Benchmark for Cu3V2O8 (P-1)

Band gap
- calculated, r²SCAN: 0.74 eV
- calculated, OFR2: 0.34 eV
- calculated, r2SCAN+U: 1.72 eV
- calculated, optB86b-vdW: 0.00 eV
- calculated, HISS: 3.81 eV
- calculated, PBEsol+DMFT: 2.14 eV
- calculated, PBE0: 4.21 eV
- calculated, HSE: 3.43 eV
- experiment: 2.18 eV (powder, diffuse reflectance)

Volume
- calculated, r²SCAN: 10.56 Å³/atom
- calculated, r2SCAN+U: 10.6 Å³/atom
- calculated, PBE0: 12.67 Å³/atom
- calculated, HISS: 12.14 Å³/atom
- calculated, CHGNet 0.3.0 (machine-learned potential): 13.21 Å³/atom
- calculated, HSE: 12.77 Å³/atom
- experiment: 11.98 Å³/atom (diffraction)

Bulk modulus
- calculated, r2SCAN+U: 92 GPa
- experiment: 52 GPa (high-pressure synchrotron X-ray diffraction)